Calculated properties

ordered In0.5Ga0.5Se, 2D slab by DFT-r2SCAN → mean 2D Young's modulus 63.54 N/m
CdGeCrO4 in Pnma by DFT-r2SCAN → magnetization M 0.00 μ_B/atom
hexagonal ordered Ta0.5Nb0.5N in P-6 by DFT-PBEsol → atomic volume 11.2 Å³/atom
trigonal LaLuAl2O6 in P-3m1, at 3 GPa by PET-OMat-S+D3(BJ) (machine-learned potential) → atomic volume 12.1 Å³/atom
tetragonal Ga3AsSb2 in I-4m2, +1.5% biaxial strain in the (001) plane by MACE-MPA-0 (machine-learned potential) → E(ε) − E(0) 2.543 meV per atom, half-trace of the in-plane stress tensor (compression negative) 0.964 GPa
rhombohedral CdZn4S4Se in R3m by DFT-PBE → CBM effective mass 0.15 mₑ
tetragonal NdMn2Si2 in I4/mmm, +0.75% uniaxial strain along [110] by DFT-PBEsol → cell length a 3.889 angstrom, c 10.42 angstrom, mass per unit volume 6.543 g/cc, mean nearest-neighbor separation 2.483 angstrom, distance from neodymium to the closest atom in its first coordination shell 3.028 angstrom, maximum first-shell Nd–neighbour separation r_max 3.250 angstrom; vs lab value: unstrained NdMn2Si2 (I4/mmm): a = 4.011, c = 10.552 Å (diffraction)
GeSi3C3Sn in P3m1, at 2 GPa by rev-vdW-DF2 → cell length a 3.201 angstrom, c 25.22 angstrom, mass per unit volume 4.625 g/cc, mean nearest-neighbor separation 1.994 angstrom, distance from tin to the closest atom in its first coordination shell 2.046 angstrom, maximum first-shell Sn–neighbour separation r_max 2.258 angstrom
rock-salt CaO in Fm-3m, +2% biaxial strain in the (001) plane by DFT-PBE → total (electronic + ionic) dielectric constant 19.0; vs lab value: unstrained CaO (Fm-3m): static permittivity = 11.1 (infrared dielectric response)
trigonal V6PN2 in P312 by DFT (LDA) → ΔEf -0.86 eV/atom
orthorhombic Cu2NiO4 in Imma, -1.5% biaxial strain in the (001) plane by PW91 → atomic volume 10.1 Å³/atom
rhombohedral ordered Ge1.5Si1.5N4 in R-3m by DFT-PBEsol → vt (polycrystal) 6.160 km/s, Debye temperature (elastic) 970.0 K
LiNbO3-type ZnGeO3 in R3c, +2% biaxial strain in the (0001) plane, other dimensions held by HSE06@PBE → calculated smallest valence-to-conduction band gap at the same k-point 3.050 eV
orthorhombic TaSi2C3 in Imm2 by SevenNet-l3i5 (machine-learned potential) → B0 176 GPa
InGaSe3 in C2/m by WC → calculated bandgap energy 0.00 eV
monoclinic Cd3ZnSe2Te2 in Cm, -3% uniaxial strain along [001], other dimensions held by DFT-r2SCAN → mean nearest-neighbor separation 2.588 angstrom, distance from cadmium to the closest atom in its first coordination shell 2.637 angstrom, maximum first-shell Cd–neighbour separation r_max 2.805 angstrom
tetragonal FePt4Co3 in P-4m2, +0.75% biaxial strain in the (001) plane by DFT-PBEsol → density of states within about 0.2 eV of the Fermi energy 1.126 states/eV per atom, DOS spin polarization near EF -47.64 %, maximum local spin moment 2.765 μB, E(ε) − E(0) 1.566 meV per atom, half-trace of the in-plane stress tensor (compression negative) 2.367 GPa
Ba3HfTi2O9 in Amm2, +2% uniaxial strain along [001], other dimensions held by rSCAN (remark: doubtful) → orientationally averaged effective hole mass (harmonic average) 1.673 mₑ
trigonal Cd2ZnSeTe2 in P3m1, -0.75% biaxial strain in the (0001) plane by Stillinger-Weber (force field) → E(ε) − E(0) 0.993 meV per atom, half-trace of the in-plane stress tensor (compression negative) -0.708 GPa
monoclinic CdHg2Te3 in C2, +1.5% uniaxial strain along [100], other dimensions held by DFT-PBEsol → CBM effective mass 0.38 mₑ
rhombohedral BeAu4O6 in R-3m by DFT-PBE → atomic volume 15.2 Å³/atom
monoclinic InSe in C2/m by PBE+D3(BJ) → calculated smallest valence-to-conduction band gap at the same k-point 1.008 eV; vs lab value: InSe (rhombohedral, R3m): smallest direct gap = 1.35 eV
orthorhombic Ta3Al5 in Pmmm by DFT-PBEsol → atomic volume 16.0 Å³/atom
monoclinic ordered Sn0.375Ge0.625 in Cm, +6.75% shear strain between [010] and [100] by DFT-PBEsol → density of states within about 0.2 eV of the Fermi energy 0.165 states/eV per atom